Simulation summary

Task: estimate the AM05 result for the (100) surface of perovskite BaS3Zr (film 10.8 angstroms in thickness).
Answer: E_vac − E_CBM 4.7 eV

Task: estimate the PBE+D3(BJ) result for the (0001) surface of α-quartz O2Si in P3221, no. 154 (film 9.1 angstroms in thickness).
Answer: E_vac − E_CBM 4.2 eV
In the lab, O2Si (amorphous) shows an electron affinity of 0.9 eV (298 K).

Q: What does PBE0@PBE give for a (10-10) film of AlN (about 14 Å thick)?
A: The E_vac − E_CBM is 2.3 eV.

Task: estimate the LDA result for a nanosheet of AsBrMo (remark: doubtful).
Answer: E_vac − E_CBM 5.3 eV

Task: estimate the r2SCAN+D3(BJ)-ATM result for a sheet of beta-InSe in P63/mmc (2 layers).
Answer: E_vac − E_CBM 4.4 eV
Experimentally, InSe (layered, R3m) has an electron affinity of 4.45 eV (few layers).

Task: estimate the r2SCAN+D3(BJ) result for a nanosheet of GaInSe2 in R3m, no. 160 (thickness of 3 layers) (remark: doubtful).
Answer: E_vac − E_CBM 4.2 eV

Q: What does LDA give for a nanosheet of SSe4Sn8Te3?
A: The E_vac − E_CBM is 3.7 eV.

Task: estimate the RPBE result for the (10-10) surface of Li2SnF6 in P-31m (8.7 Å film).
Answer: E_vac − E_CBM 3.9 eV

Task: estimate the HSE06@PBE result for the (10-10) surface of wurtzite MgO (film 5.7 angstroms in thickness).
Answer: E_vac − E_CBM 2.3 eV
As measured, MgO (Fm-3m) has an electron affinity of 1 eV.

Q: What does GGA-PBE give for the (110) surface of zinc-blende GeSi (17.7 Å slab, dangling bonds saturated with H)?
A: The E_vac − E_CBM is 3.6 eV.

Task: estimate the GGA-PBEsol result for the (11-20) surface of Ge3Sn in P3m1, no. 156 (10.4 Å slab, dangling bonds saturated with H).
Answer: E_vac − E_CBM 3.6 eV

Task: estimate the r2SCAN+D3(BJ) result for a nanosheet of FeOCl-type BrNZr (thickness 1 layer).
Answer: E_vac − E_CBM 4.5 eV

Q: What does LDA give for a (11-20) film of CaPbTe2 (about 9 Å thick ({110} on the underlying cubic axes), with S for the outermost Te)?
A: The E_vac − E_CBM is 3.2 eV.

Q: What does PBE+D3(BJ) give for the (11-20) surface of Al2NP in R3m (5.2 Å film)?
A: The E_vac − E_CBM is 4.4 eV.

Task: estimate the GGA-PBE result for the (11-20) surface of layered LiNbO2 (film 5.8 angstroms in thickness).
Answer: E_vac − E_CBM 2.8 eV

Task: estimate the RPBE result for a nanosheet of SSeW in R3m, no. 160 (thickness of 4 layers) (remark: doubtful).
Answer: E_vac − E_CBM 3.2 eV